Calculated properties

marcasite iron disulfide [Pnnm], (001)-plane biaxial strain: -1.5% by r2SCAN -> reciprocal of the direction-averaged inverse hole effective mass 0.822 m_e, elastic strain energy 7.831 meV per atom, direction-averaged in-plane stress σip (positive for tension) -5.977 GPa
KCdCO₃F [P6̄m2] by GLLB-SC (remark: doubtful) -> reciprocal of the direction-averaged inverse hole effective mass 5.322 m_e
ordered Hf₀.₅Ti₀.₅SiO₄ [I4̄m2], (001)-plane biaxial strain: -2.4% by PBE -> reciprocal of the direction-averaged inverse hole effective mass 1.815 m_e, direction-averaged in-plane stress σip (positive for tension) -9.433 GPa
Sc2Ge2Te5 [P-3m1] by vdW-DF-cx -> reciprocal of the direction-averaged inverse hole effective mass 0.761 m_e
Zn₇S₄Se₃ [R3m] by r2SCAN -> reciprocal of the direction-averaged inverse hole effective mass 0.423 m_e
ScInGaN₃ [P3m1], (101̄0)-plane biaxial strain: -2.4% by PBEsol (remark: doubtful) -> reciprocal of the direction-averaged inverse hole effective mass 0.663 m_e
SmSI-type hafnium nitride chloride by optB88-vdW -> reciprocal of the direction-averaged inverse hole effective mass 0.987 m_e
InGa₂Al₃N₆ [P3m1], [11̄00]–[0001] shear strain: +1.12% by PBEsol -> reciprocal of the direction-averaged inverse hole effective mass 0.667 m_e, elastic strain energy 0.372 meV per atom, shearing stress 0.924 GPa
ordered Sn₀.₂₅Si₀.₇₅O₂ [Fmm2] by LDA (remark: doubtful) -> reciprocal of the direction-averaged inverse hole effective mass 1.957 m_e
CsRbO [F-43m], -0.5% biaxial strain in the (001) plane by PBE (remark: doubtful) -> reciprocal of the direction-averaged inverse hole effective mass 2.387 m_e
SiO2 [I4/mmm], at 6 GPa by PBEsol (remark: doubtful) -> reciprocal of the direction-averaged inverse hole effective mass 1.857 m_e
2H-tungsten diselenide, (0001)-plane biaxial strain: -2% by GFN1-xTB (tight binding) (remark: doubtful) -> reciprocal of the direction-averaged inverse hole effective mass 0.909 m_e; vs experimental value: WSe2 (monolayer, P63/mmc): hole mass 0.45 m_e (monolayer, temperature dependence of Shubnikov-de Haas oscillation amplitude)
rhombohedral KNbO3 [R3m] by SCAN (remark: doubtful) -> reciprocal of the direction-averaged inverse hole effective mass 1.665 m_e
LiMn2N2F2 [Cm], +0.5% biaxial strain in the (001) plane by PBE (remark: not the ground state; doubtful: the gap is so narrow that the bands may be inverted) -> reciprocal of the direction-averaged inverse hole effective mass 6.226 m_e
InScO₃ [P3m1] by LDA (remark: doubtful) -> reciprocal of the direction-averaged inverse hole effective mass 1.198 m_e
alpha-BeCl2 [Ibam], +3.6% biaxial strain in the (001) plane by LDA -> reciprocal of the direction-averaged inverse hole effective mass 2.949 m_e, elastic strain energy 3.370 meV per atom, direction-averaged in-plane stress σip (positive for tension) 0.630 GPa
Na2Nb2O3Se3 [R3], on the lattice of Na2Nb2O3S3 by PBE -> reciprocal of the direction-averaged inverse hole effective mass 0.515 m_e
C5SiN8 [I-4] by PBE (remark: doubtful) -> reciprocal of the direction-averaged inverse hole effective mass 1.226 m_e
Ta2Mo2O11 [R-3m] by LDA (remark: doubtful) -> reciprocal of the direction-averaged inverse hole effective mass 2.164 m_e
ordered Hf₀.₇₅Ti₀.₂₅O₂ [Amm2] by r2SCAN (remark: doubtful) -> reciprocal of the direction-averaged inverse hole effective mass 1.617 m_e
LaLuScAlO₆ [R3] by r2SCAN -> reciprocal of the direction-averaged inverse hole effective mass 1.438 m_e
ordered Zn₀.₅Cd₀.₅SnO₃ [R3] by PBE+D3(BJ) -> reciprocal of the direction-averaged inverse hole effective mass 2.707 m_e
K2TaNbO6 [C2] by r2SCAN -> reciprocal of the direction-averaged inverse hole effective mass 1.721 m_e
In₃V₃N₈ [Pm], (001)-plane biaxial strain: +1.2% by PBE (remark: doubtful) -> reciprocal of the direction-averaged inverse hole effective mass 1.683 m_e
ordered Sn₀.₅Si₀.₅O₂ [C222₁], (001)-plane biaxial strain: -1% by PBEsol (remark: doubtful) -> reciprocal of the direction-averaged inverse hole effective mass 3.783 m_e
wurtzite indium phosphide [P6₃mc], (112̄0)-plane biaxial strain: -3% by PBE+rVV10L -> reciprocal of the direction-averaged inverse hole effective mass 0.157 m_e, elastic strain energy 17.16 meV per atom, direction-averaged in-plane stress σip (positive for tension) -3.461 GPa; vs experimental value: InP (P63mc): hole mass 0.81 m_e (nanostructure, along c, magneto-photoluminescence up to 29 T)
calcium orthostannate (Ca₂SnO₄) [Pbam], lattice fixed to that of Ca₂PbO₄ by BLYP (remark: doubtful) -> reciprocal of the direction-averaged inverse hole effective mass 2.181 m_e
B₂PN, two-dimensional crystal by LAK -> reciprocal of the direction-averaged inverse hole effective mass 0.298 m_e
Sr2HfTiO6 [I4/m] by r2SCAN (remark: doubtful) -> reciprocal of the direction-averaged inverse hole effective mass 1.994 m_e
HfSi₃C₄ [P3m1] by RPBE -> reciprocal of the direction-averaged inverse hole effective mass 0.398 m_e
ordered Sc₀.₅Al₀.₅N [R3̄m], (112̄0)-plane biaxial strain: +2% by TPSS -> reciprocal of the direction-averaged inverse hole effective mass 0.461 m_e
ordered In₀.₅Al₀.₅Sb [P4̄m2] by PBEsol -> reciprocal of the direction-averaged inverse hole effective mass 0.088 m_e